Simulation summary

HISS gives tetragonal TlInSe₂ (using the r2SCAN-rVV10 relaxed structure) a theoretical Eg (direct) of 1.25 eV. When it is measured, the smallest direct gap is 1.36 eV (TlSe type, single crystal, forbidden direct transition fit, optical absorption).
an optimally tuned hybrid gives Dy2S3 in Pnma (on the r2SCAN structure) (remark: 4f levels left out) a theoretical Eg (direct) of 1.86 eV. In the lab, Dy2S3 (Pnma) shows a band gap of 1.77 eV (orthorhombic).
HSE06 with spin-orbit coupling predicts that CsSbS2 in P21/c (on the r2SCAN+rVV10 structure) has a theoretical Eg (direct) of 2.77 eV.
HSE06+D3 predicts that monoclinic LiBO₂ has a theoretical Eg (direct) of 7.72 eV. In the lab, it shows an optical gap of 7.56 eV (vacuum-UV transmission cutoff).
r²SCAN predicts that monoclinic Rb₅Li₆B₁₁O₂₂ in C2 has a theoretical Eg (direct) of 5.11 eV.
HSEsol predicts that rock-salt NaCl in Fm-3m has a theoretical Eg (direct) of 6.45 eV. As measured, it has a band gap of 9.0 eV.
r2SCANh predicts that alpha-Na₂B₄O₇ in P1̄ has a theoretical Eg (direct) of 6.20 eV.
G0W0@HSE06 gives monoclinic CsBa₂SnS₄Cl in P2₁/c (using the r2SCAN-rVV10 relaxed structure) a theoretical Eg (direct) of 4.70 eV.
LDA gives trigonal Li₂ZrF₆ in P3̄1m a theoretical Eg (direct) of 6.99 eV.
G0W0@HSE06 predicts that rhombohedral NaInSe₂ in R3̄m (structure relaxed at the r²SCAN level) has a theoretical Eg (direct) of 2.61 eV.
HSE gives orthorhombic SbSBr in Pnma (using the r2SCAN-rVV10 relaxed structure) a theoretical Eg (direct) of 2.57 eV. As measured, it has a band gap of 2.22 eV (SbSI type).
optB86b-vdW predicts that orthorhombic ZrGeTe₄ in Cmc2₁ has a theoretical Eg (direct) of 0.28 eV.
HSE06, corrected for spin-orbit coupling predicts that pyrite-type OsS₂ in Pa3̄ has a theoretical Eg (direct) of 1.11 eV.
G0W0@r2SCAN, plus r2SCAN's shift by spin-orbit coupling predicts that demicheleite-(Cl) (BiSCl) in Pnma (using the r2SCAN-rVV10 relaxed structure) has a theoretical Eg (direct) of 2.26 eV. As measured, it has a band gap of 1.89 eV (SbSI type).
HSEsol gives bixbyite In₂O₃ a theoretical Eg (direct) of 2.67 eV. Experiment gives it an optical gap of 3.75 eV (direct, undoped).
LC-ωPBE gives α-Cd₃P₂ (structure relaxed at the r²SCAN level) a theoretical Eg (direct) of 5.01 eV. In experiments on Cd3P2 (P42/nmc), the band gap is 0.55 eV (bulk).
HSE predicts that orthorhombic SbO₂ in Pna2₁ has a theoretical Eg (direct) of 3.34 eV. When it is measured, the band gap is 3.26 eV (powder, UV-vis absorption at room temperature).
r2SCANh gives rhombohedral TlBiS₂ in R3̄m a theoretical Eg (direct) of 1.11 eV. In the lab, it shows a band gap of 0.4 eV.
HSE06+D3 predicts that zinc-blende ZnSe in F4̄3m has a theoretical Eg (direct) of 2.53 eV. In experiments on ZnSe (F-43m), the band gap is 2.7 eV (bulk).
HSE gives trigonal Bi₄GeTe₇ in P3̄m1 a theoretical Eg (direct) of 1.24 eV. Experimentally, it has a band gap of 0.21 eV (powder, temperature dependence of resistivity in the intrinsic region).
HSE06+D3 predicts that half-Heusler HfPdSn has a theoretical Eg (direct) of 1.78 eV.
HSE gives orthorhombic GdScS₃ in Pnma (structure relaxed at the r²SCAN level) a theoretical Eg (direct) of 2.90 eV. In experiments on it, the band gap is 2.1 eV (optical band gap).
HSE06 with spin-orbit coupling gives orthorhombic Ga₂SnGeS₆ in Fdd2 (using the r2SCAN-rVV10 relaxed structure) a theoretical Eg (direct) of 2.19 eV.
PBE0 predicts that tetragonal PbTiO₃ (structure relaxed at the r²SCAN level) has a theoretical Eg (direct) of 4.67 eV.